With HSE06@PBE, we obtain for an atomically thin sheet of MoO$_{6}$W (Pm, no. 6) (number of layers: 1) a theoretical band gap of 2.75 eV.

Calculations on AsAu$_{2}$O$_{8}$Sb (C2, no. 5) with PBE yield a theoretical band gap of 1.80 eV.

Calculations on an atomically thin sheet of BiSbTe$_{3}$ (R3m, no. 160) (2 ML) with HSE06 yield a theoretical band gap of 0.85 eV.

With PBEsol, we obtain for Pb6SeSTe4 (Cmmm) a theoretical band gap of 0.19 eV.

With HSE03, we obtain for Ge$_{2}$SnTe$_{3}$ (Cm, no. 8) a theoretical band gap of 0.39 eV.

Calculations on AlAs$_{3}$In$_{2}$ (Pm, no. 6) with PBEsol yield a theoretical band gap of 0.27 eV.

Calculations on CoFe$_{3}$NiPd (Amm2, no. 38) with PBE yield a theoretical band gap of 0.00 eV.

Calculations on AlAsInSb (P3m1, no. 156) with PBE (remark: doubtful: so small a gap may close between the k-points) yield a theoretical band gap of 0.05 eV.

Calculations on the (11$\bar{2}$0) surface of BaPbS$_{2}$ (R$\bar{3}$m, no. 166) (6.5 Å thick film) with HSE06@PBE yield a theoretical band gap of 1.24 eV.

With rev-vdW-DF2, we obtain for Ge$_{2}$Si (Pmn2$_{1}$, no. 31) a theoretical band gap of 0.45 eV.

Calculations on a sheet of delta-GaSe (P63mc) (2 layers) with rev-vdW-DF2 yield a theoretical band gap of 1.35 eV. Measurements on GaSe (P63mc) find a band gap of 3.5 eV (film, 1 layer, 77 K, scanning tunnelling spectroscopy).

Calculations on Li2ClF (P4/mmm) with HSE06+D3(BJ) (remark: doubtful: the cells may differ in a second way, such as a distortion that only some of them made, so their differences needn't come from the stated change) yield a theoretical band gap of 8.08 eV.

With r2SCAN+rVV10, we obtain for the (100) surface of Ru$_{2}$Si$_{2}$Y (I4/mmm, no. 139) (8.3 Å thick film) a theoretical band gap of 0.00 eV.

With HSE06@PBE, we obtain for an atomically thin sheet of antimony tritelluride a theoretical band gap of 1.15 eV.

Calculations on GaIn$_{3}$P$_{4}$ (Pm, no. 6) with GW (G0W0@PBEsol) yield a theoretical band gap of 1.20 eV. As measured, In0.75Ga0.25P (P63mc) has a band gap of 1.6 eV (nanostructure, 10 K, photoluminescence assigned to band-to-band emission).

With revPBE, we obtain for AgC$_{2}$N$_{2}$Rb (R$\bar{3}$, no. 148) a theoretical band gap of 3.72 eV.

Calculations on MgCd2S3 (Imm2) with HSE06@PBE yield a theoretical band gap of 2.66 eV.

With PBEsol, we obtain for B$_{4}$MoW (R3m, no. 160) a theoretical band gap of 0.00 eV.

With HSE06, we obtain for tetragonal barium tin tetrafluoride a theoretical band gap of 4.44 eV.

With MS2, we obtain for a (10$\bar{1}$0) thin film of indium monoarsenide (≈8 Å thick, As → Sb substitution at the outermost As sites) a theoretical band gap of 0.34 eV.

Calculations on a sheet of Sc2Te3 (R-3m) (1 layer) with LDA yield a theoretical band gap of 0.26 eV.

Calculations on Cd$_{5}$S$_{2}$Se$_{4}$Zn (R3, no. 146) with PBEsol yield a theoretical band gap of 0.78 eV.

With PBEsol, we obtain for a (111) thin film of gold (≈7 Å thick, Au → Pt substitution at the outermost Au sites) a theoretical band gap of 0.00 eV.

Calculations on GeO$_{4}$Sn (P2$_{1}$/c, no. 14) with HSE06@PBE yield a theoretical band gap of 2.44 eV.

With vdW-DF-C09, we obtain for Ca$_{3}$O$_{12}$SrW$_{2}$Zn$_{2}$ (P1, no. 1) a theoretical band gap of 3.11 eV.

With PBEsol, we obtain for a (0001) thin film of IrRu$_{2}$ (approximately 13 Å thick, {111} in cubic notation) a theoretical band gap of 0.00 eV.

With PBEsol+D3, we obtain for the (11$\bar{2}$0) surface of Al$_{4}$GaP$_{5}$ (R3m, no. 160) (5.8 Å thick film) a theoretical band gap of 0.30 eV.

With r²SCAN, we obtain for an atomically thin sheet of 2H-tungsten(IV) telluride (number of layers: 1) a theoretical band gap of 1.23 eV. Measurements on WTe2 (1T') find a band gap of 0.06 eV (monolayer, film, epitaxial, approximate, spin-orbit gap, STS and ARPES).

Calculations on the (001) surface of rock salt caesium bromide (7.2 Å thick film) with LDA yield a theoretical band gap of 4.73 eV. In experiments on bulk CsBr (Pm-3m), the band gap is 7.3 eV.

With PBEsol, we obtain for the (11-20) surface of Ga2NP (P3m1) (7.0 Å film) a theoretical band gap of 1.09 eV.

With HSE06@PBE, we obtain for the (110) surface of BC$_{2}$P (P222$_{1}$, no. 17) (8.6 Å thick film) a theoretical band gap of 0.86 eV.

Calculations on the (11$\bar{2}$0) surface of 3R-CuLaO$_{2}$ (7.6 Å thick film) with HSE06 yield a theoretical band gap of 3.45 eV.